AgCdSb (No. 216), on the lattice of MgAgSb by LDA => density of states within about 0.2 eV of the Fermi energy 0.291 states/eV per atom, Fermi velocity averaged over the Fermi surface 9.553 10⁵ m/s
LuNi2Si2 (I4/mmm) by r2SCAN => density of states within about 0.2 eV of the Fermi energy 0.577 states/eV per atom
VMoC (No. 156), on the lattice of TaVC by LDA => density of states within about 0.2 eV of the Fermi energy 0.521 states/eV per atom, Fermi velocity averaged over the Fermi surface 4.331 10⁵ m/s
rock-salt lanthanum antimonide (No. 225), -1% biaxial strain in the (001) plane by LDA (remark: doubtful) => density of states within about 0.2 eV of the Fermi energy 0.169 states/eV per atom
osbornite (titanium nitride), -1% uniaxial strain along [111] by r2SCAN => density of states within about 0.2 eV of the Fermi energy 0.407 states/eV per atom, Fermi velocity averaged over the Fermi surface 7.276 10⁵ m/s, direction-averaged Drude plasma frequency 7.905 eV, basal-plane Drude plasma energy ħω_p 7.872 eV, bare c-axis plasma frequency ω_p,c 7.971 eV, orientation-averaged ρλ product 5.973 10⁻¹⁶ Ω m²; vs experimental value: unstrained TiN (Fm-3m): plasma energy = 7 eV
Al3Ag (No. 65) by PBE => density of states within about 0.2 eV of the Fermi energy 0.356 states/eV per atom, Fermi velocity averaged over the Fermi surface 10.85 10⁵ m/s
MoTiC (No. 156) by PBE => density of states within about 0.2 eV of the Fermi energy 0.625 states/eV per atom, Fermi velocity averaged over the Fermi surface 1.993 10⁵ m/s
In2La (No. 194), on the lattice of SrIn2 by r2SCAN (remark: doubtful) => density of states within about 0.2 eV of the Fermi energy 0.600 states/eV per atom
Al2CuRu (No. 123) by PBE => density of states within about 0.2 eV of the Fermi energy 0.305 states/eV per atom, Fermi velocity averaged over the Fermi surface 6.531 10⁵ m/s, direction-averaged Drude plasma frequency 5.483 eV, basal-plane Drude plasma energy ħω_p 5.746 eV, bare c-axis plasma frequency ω_p,c 4.915 eV, orientation-averaged ρλ product 12.38 10⁻¹⁶ Ω m²
TaNbRu2 (P4/mmm) by PBE => density of states within about 0.2 eV of the Fermi energy 0.901 states/eV per atom, Fermi velocity averaged over the Fermi surface 3.815 10⁵ m/s
Li3In2 (R-3m) by RPBE => density of states within about 0.2 eV of the Fermi energy 0.224 states/eV per atom
B2 AgMg, +4.5% biaxial strain in the (001) plane, other dimensions held by PBEsol => density of states within about 0.2 eV of the Fermi energy 0.291 states/eV per atom, Fermi velocity averaged over the Fermi surface 12.44 10⁵ m/s, direction-averaged Drude plasma frequency 8.273 eV, basal-plane Drude plasma energy ħω_p 8.283 eV, bare c-axis plasma frequency ω_p,c 8.253 eV, orientation-averaged ρλ product 9.518 10⁻¹⁶ Ω m²
NiAs-type nickel antimonide by r2SCAN => density of states within about 0.2 eV of the Fermi energy 0.456 states/eV per atom, Fermi velocity averaged over the Fermi surface 6.581 10⁵ m/s, direction-averaged Drude plasma frequency 6.473 eV, basal-plane Drude plasma energy ħω_p 6.614 eV, bare c-axis plasma frequency ω_p,c 6.183 eV, orientation-averaged ρλ product 10.00 10⁻¹⁶ Ω m²
AlB2-type YB2 (P6/mmm) by revPBE => density of states within about 0.2 eV of the Fermi energy 0.319 states/eV per atom, Fermi velocity averaged over the Fermi surface 6.075 10⁵ m/s
HfNbC2 (P-6m2) by PBEsol => density of states within about 0.2 eV of the Fermi energy 0.689 states/eV per atom, Fermi velocity averaged over the Fermi surface 3.078 10⁵ m/s, elastic modulus C11 428.5 GPa, elastic modulus C12 138.1 GPa, elastic modulus C13 118.8 GPa, elastic modulus C33 640.6 GPa
Li5Y (No. 191) by PBEsol => density of states within about 0.2 eV of the Fermi energy 0.845 states/eV per atom, direction-averaged Drude plasma frequency 3.991 eV, basal-plane Drude plasma energy ħω_p 3.700 eV, bare c-axis plasma frequency ω_p,c 4.518 eV, orientation-averaged ρλ product 12.77 10⁻¹⁶ Ω m², in-plane ρλ product 13.98 10⁻¹⁶ Ω m²
IrRu (No. 123), on the lattice of NbIr by PBE => density of states within about 0.2 eV of the Fermi energy 1.206 states/eV per atom, Fermi velocity averaged over the Fermi surface 5.649 10⁵ m/s
Zr4Al2CN (P-3m1), on the lattice of Ti4Al2CN by r2SCAN => density of states within about 0.2 eV of the Fermi energy 0.378 states/eV per atom
AlB2-type scandium diboride by WC => density of states within about 0.2 eV of the Fermi energy 0.304 states/eV per atom, Fermi velocity averaged over the Fermi surface 6.055 10⁵ m/s
face-centered cubic palladium by r2SCAN => density of states within about 0.2 eV of the Fermi energy 2.057 states/eV per atom, Fermi velocity averaged over the Fermi surface 2.925 10⁵ m/s, direction-averaged Drude plasma frequency 7.292 eV, orientation-averaged ρλ product 4.493 10⁻¹⁶ Ω m²; vs experimental value: plasma energy = 5.5 eV
rock-salt scandium monosulfide (No. 225), +0.75% uniaxial strain along [110] by PBE => density of states within about 0.2 eV of the Fermi energy 0.545 states/eV per atom, Fermi velocity averaged over the Fermi surface 7.079 10⁵ m/s, direction-averaged Drude plasma frequency 6.490 eV, orientation-averaged ρλ product 8.739 10⁻¹⁶ Ω m², strain energy per atom 0.335 meV per atom, uniaxial stress σ (positive in tension) 0.846 GPa
rock-salt titanium carbide by MS2 => density of states within about 0.2 eV of the Fermi energy 0.131 states/eV per atom
C54 titanium disilicide, +0.75% uniaxial strain along [010] by PBEsol => density of states within about 0.2 eV of the Fermi energy 0.364 states/eV per atom, direction-averaged Drude plasma frequency 5.153 eV, orientation-averaged ρλ product 12.08 10⁻¹⁶ Ω m², strain energy per atom 0.772 meV per atom, uniaxial stress σ (positive in tension) 2.425 GPa; vs experimental value: unstrained TiSi2 (Fddd): plasma energy = 4.2 eV (Drude fit to optical constants)
MoTi2CN2 (No. 107) by PBEsol => density of states within about 0.2 eV of the Fermi energy 0.421 states/eV per atom, Hill shear modulus 161.1 GPa, VRH Young's modulus 410.7 GPa, elastic modulus C11 512.9 GPa, elastic modulus C12 302.7 GPa, elastic modulus C13 135.3 GPa